Compound	Symmetry	System	Method	Result	experiment
NbFe$_{3}$Ba$_{4}$O$_{12}$	R$\bar{3}$m	-	r²SCAN+U	magnetic moment 0.00 μB per atom	-
CoLi$_{2}$TeO$_{6}$	P1	double counting: following, kelvin: 600	PBEsol+DMFT at 600 K	relative spectral weight of the magnetic ions at the poorer edge of that gap 71 %	-
sodium aluminum tetrafluoride (NaAlF$_{4}$)	Cmcm	-	r²SCAN0	volume 11.6 Å³/atom	volume 11.86 Å³/atom (293 K, diffraction)
MnLaPO	P4/nmm	-	r²SCAN+rVV10	calculated E$_{g}$ 0.94 eV	band gap 1.0 eV (295 K, infrared transmission)
dilanthanum trisulfide (La$_{2}$S$_{3}$)	Pnma	-	r²SCAN+rVV10	calculated smallest direct gap 1.28 eV	La2S3 (γ, Th3P4-defect structure, I-43d): optical gap 2.9 eV
Bi$_{2}$S$_{11}$	Pmn2$_{1}$	-	DD-r²SCANH with spin-orbit coupling	smallest vertical gap relative to the band gap E$_{g}$, both from DD-r2SCANH 0.20 eV	-
Cs2MgSiSe4	I-42m	-	r²SCAN+rVV10	formation energy per atom -1.21 eV atom⁻¹	-
CoCrB$_{8}$	P2/m	-	r²SCAN	calculated E$_{g}$ 0.00 eV	-